{"compound": "AgAlTe2", "space_group": "I-42d", "system": "-0.8% biaxial strain in the (001) plane", "method": "HSE06@PBE", "calculated band gap [eV]": 1.89, "experiment": "unstrained AgAlTe2 (chalcopyrite, I-42d): band gap = 2.27 eV (300 K)"}
{"compound": "YScInN3", "space_group": "P3m1, trigonal", "system": "-1% uniaxial strain parallel to [0001]", "method": "PET-OMAD-S (machine-learned potential)", "volume [Å³/atom]": 12.6}
{"compound": "ordered Sn0.5Ge0.5Se", "system": "atomically thin sheet, +1% uniaxial strain along the shortest lattice vector", "method": "DFT (LDA)", "remark": "doubtful: the k-points may have missed a band edge, or a crossing of bands", "ionization energy [eV]": 4.74}
{"compound": "wurtzite InN", "space_group": "P63mc", "system": "+1.6% biaxial strain in the (0001) plane, other dimensions held", "method": "DFT (LDA)", "mean distance to the nearest neighbour [Å]": 2.158, "shortest distance from N to its first shell of neighbours [Å]": 2.158, "longest distance from N to its first shell of neighbours [Å]": 2.160}
{"compound": "rutile FeF2", "space_group": "P42/mnm", "method": "DFT-PBE", "remark": "doubtful: it relaxed to a cell whose proportions differ from the given one's by over 8%", "net moment [μB/atom]": 0.00, "experiment": "FeF2 (amorphous): saturation moment per atom = 1.3 μB (film, approximate; saturated at high field, below 21 K, magnetization)"}
{"compound": "orthorhombic SiSe2", "system": "(100) plane strained biaxially by +1.5%", "method": "DFT (LDA)", "remark": "doubtful: it relaxed to a cell whose proportions differ from the given one's by over 8%; without LO-TO splitting", "top optical phonon [cm-1]": 500, "experiment": "unstrained SiSe2 (bulk chain structure of edge-sharing tetrahedra, Ibam): highest zone-centre phonon = 515 cm⁻¹ (Raman)"}
{"compound": "ordered Hf0.5Zr0.5BiBr", "system": "atomically thin sheet, in-plane ε_xx = ε_yy = +0.5%", "method": "PET-OMat-S (machine-learned potential)", "energy relative to the unstrained cell [meV/atom]": 0.296, "mean in-plane stress, positive in tension [N/m]": 0.241}
{"compound": "zinc-blende Si0.5Ge0.5", "method": "DFT-PBE", "volume [Å³/atom]": 22.1}
{"compound": "TiMoN2", "space_group": "P-6m2, hexagonal", "system": "4 GPa", "method": "DFT-r2SCAN", "lowest optical phonon at the zone centre (negative if imaginary) [cm⁻¹]": 169.5}
{"compound": "Ta3Nb2VN6", "space_group": "Pm", "system": "-1% biaxial strain in the (100) plane", "method": "PET-OMat-S (machine-learned potential)", "volume [Å³/atom]": 10.5}
{"compound": "ordered Hf0.5Ti0.5S0.5Se1.5", "space_group": "P3m1, trigonal", "system": "+1.5% uniaxial strain parallel to [11-20]", "method": "PBE+D3(BJ)", "volume [Å³/atom]": 22.0}
{"compound": "ordered Cd0.5Zn0.5Te", "space_group": "R3m, rhombohedral", "method": "r2SCAN+SOC", "calculated band gap [eV]": 1.03}
{"compound": "B2NP", "space_group": "Cm, monoclinic", "system": "+2.4% uniaxial strain parallel to [001]", "method": "SevenNet-0+D3(BJ) (machine-learned potential)", "volume [Å³/atom]": 9.3}
{"compound": "Sr2HfRuO6", "space_group": "P4/mcc, tetragonal", "system": "(001) plane strained biaxially by -1.2%", "method": "DFT-PBE", "volume [Å³/atom]": 13.0}
{"compound": "ordered GaTe0.25S0.25Se0.5", "system": "atomically thin sheet", "method": "DFT-PBEsol", "mean distance to the nearest neighbour [Å]": 2.437, "height between the outermost atoms [Å]": 4.993, "lattice constant a [Å]": 3.785, "lattice constant b [Å]": 6.528, "mean distance from the Ga site to its 4 nearest neighbours [Å]": 2.468}
{"compound": "WTeMo2O12", "space_group": "I4mm, tetragonal", "system": "(001)-plane biaxial strain: +3%, cell clamped out of plane", "method": "DFT-PBE", "remark": "doubtful", "hole mass (harmonic mean over directions) [m_e]": 1.699}